DFT results

compound & symmetry & system & functional & remark & result & experiment \\
\hline
alpha-Al$_2$O$_3$ & - & - & MS2 & - & mean electron effective mass 0.38 m_e & - \\
SnSi$_5$ & P3m1, trigonal & (0001) in-plane biaxial strain of +1% & DFT-LDA & - & energy relative to the unstrained cell 2.267 meV/atom; mean in-plane stress, positive in tension 1.753 GPa & - \\
Cs$_2$Cu$_2$Cl$_3$Br$_3$ & Cm, monoclinic & - & SevenNet-0+D3(BJ) (machine-learned potential) & - & formation energy -1.20 eV/atom & - \\
TaVMoO$_8$ & Cm, monoclinic & (010) in-plane biaxial strain of -1.5% & GGA-PBEsol & - & lattice constant a 19.64 Å; lattice constant b 3.771 Å; lattice constant c 3.848 Å; density 5.312 g/cm³; mean distance to the nearest neighbour 1.791 Å; shortest distance from Ta to its first shell of neighbours 1.866 Å & - \\
Ta3Al5 & Pmmm & - & r²SCAN & - & lattice constant a 3.856 Å; lattice constant b 4.050 Å; lattice constant c 8.247 Å; density 8.738 g/cm³; mean distance to the nearest neighbour 2.758 Å & - \\
In$_2$SeS & R3m, rhombohedral & - & PBE+D3(BJ) & - & formation energy -0.54 eV/atom & - \\
Pt$_5$Ni$_3$Ge$_2$Si$_6$ & Pm, monoclinic & +2.25% strain along the [100] axis, no transverse cell relaxation & vdW-DF & - & calculated band gap 0.00 eV & - \\
TiMoCoPt & F$\bar{4}$3m, cubic & - & PET-OMat-S (machine-learned potential) & not the ground state & shear modulus (Hill average) 55.50 GPa; Young's modulus (Hill average) 152.1 GPa; elastic constant C11 234.5 GPa; elastic constant C12 175.9 GPa; elastic constant C44 84.94 GPa; Poisson's ratio (Hill average) 0.370 & - \\
Pd3Fe2PtO8 & P-1 & - & r²SCAN & - & largest spin moment on one atom 4.000 μB & - \\
Zr3Ge3N8 & P-6 & - & DFT-LDA & - & hole mass (harmonic mean over directions) 1.219 m_e & - \\
ilmenite-type NiTiO$_3$ & - & (0001) in-plane biaxial strain of +2.4% & GGA-PBE & - & net magnetic moment 0.40 μB/atom & unstrained NiTiO3 (R-3): saturation moment per atom = 0.446 μB (in a saturating field, 1.5 K, pulsed-field magnetisation) \\
Li3PS4 & I-42m & +1% uniaxial strain along [110] & GGA-PBEsol & doubtful & hole mass (harmonic mean over directions) 1.248 m_e & - \\
anatase (TiO$_2$) & - & (100) biaxial strain, ε$_∥$ = -3%, ε$_⊥$ = 0 & GFN1-xTB (tight binding) & - & lowest optical phonon at the zone centre (negative if imaginary) 13.66 cm⁻¹ & - \\
NaW$_2$O$_4$ & Fd$\bar{3}$m, cubic & under an applied pressure of 3 GPa & PET-OMat-S (machine-learned potential) & - & volume 13.9 Å³/atom & - \\
BAs & P$\bar{6}$m2, hexagonal & - & HSE06@PBE & - & calculated smallest direct gap 1.090 eV & BAs (zinc blende, F-43m): smallest direct gap = 4.12 eV (300 K, spectroscopic ellipsometry) \\
pyrochlore Ca$_2$Ta$_2$O$_7$ & - & - & revPBE & - & calculated smallest direct gap 2.235 eV & - \\
CdNiO$_2$ & R$\bar{3}$m, rhombohedral & (0001) in-plane biaxial strain of +1.2% & GGA-PBE & - & largest spin moment on one atom 1.508 μB; energy relative to the unstrained cell 1.950 meV/atom; mean in-plane stress, positive in tension 2.417 GPa & - \\
β-GeTe & - & - & DFT-LDA & - & volume 25.4 Å³/atom & volume = 27.16 Å³/atom (diffraction) \\
Pt$_3$Te$_2$ & - & isolated sheet, both in-plane lattice constants changed by -2% & PBEsol+SOC & - & calculated band gap 0.00 eV & - \\
GaAlNP & Cm, monoclinic & (001) biaxial strain, ε$_∥$ = +1.6%, ε$_⊥$ = 0 & r²SCAN & - & energy relative to the unstrained cell 6.712 meV/atom; mean in-plane stress, positive in tension 4.391 GPa & - \\
BiRuLa$_2$O$_6$ & R3, rhombohedral & under an applied pressure of 5 GPa & SCAN & - & net magnetic moment 0.10 μB/atom & - \\
Pb$_2$Si$_3$C$_5$ & C2, monoclinic & - & LAK & doubtful: it includes the strain energy of another functional's geometry & formation energy 0.50 eV/atom & - \\
CoPd & Cmmm & -2% uniaxial strain along [001] & GGA-PBEsol & - & density of states within about 0.2 eV of the Fermi level 0.993 states/eV per atom; spin polarisation near the Fermi level -72.91 %; largest spin moment on one atom 1.879 μB; energy relative to the unstrained cell 2.171 meV/atom; uniaxial stress, positive in tension -2.602 GPa & unstrained Co0.5Pd0.5 (alloy, Fm-3m): ordered moment = 1.97 μB (for Co, magnetic diffuse neutron scattering) \\
SbAl2P3 & P3m1 & - & PET-MAD-S 1.6 (machine-learned potential) & - & volume 23.7 Å³/atom & - \\
AlNbO$_4$ & Pbcn, orthorhombic & (001) biaxial strain, ε$_∥$ = +2.4%, ε$_⊥$ = 0 & GGA-PBEsol & - & mean electronic relative permittivity 5.594; long-wavelength refractive index (mean over directions) 2.365 & - \\
CoIrAl2 & Pmma & - & GGA-PBE & - & density of states within about 0.2 eV of the Fermi level 0.401 states/eV per atom & - \\
TaWAl$_6$ & P$\bar{6}$m2, hexagonal & lattice parameters set to TaWCu$_6$ values & GGA-PBEsol & - & density of states within about 0.2 eV of the Fermi level 0.443 states/eV per atom & - \\
In$_3$Ga$_3$P$_5$As & P3m1, trigonal & - & GFN1-xTB (tight binding) & - & volume 24.4 Å³/atom & - \\
Ba$_3$ZrTi$_2$O$_9$ & Cmmm, orthorhombic & - & GGA-PBE & - & longest distance from O to its first shell of neighbours 2.122 Å & - \\
Pd & Fm-3m & - & r²SCAN & - & volume 15.1 Å³/atom & volume = 14.71 Å³/atom (diffraction) \\
Pt & Fm-3m & at 16 GPa & MEAM (force field) & - & volume 14.3 Å³/atom & Pt (Fm-3m) at ambient pressure: volume = 15.09 Å³/atom (diffraction) \\
LuOs$_3$B$_2$ & P6/mmm, hexagonal & (10$\bar{1}$0) in-plane biaxial strain of +1.6% & r2SCAN+SOC & - & density of states within about 0.2 eV of the Fermi level 0.528 states/eV per atom & - \\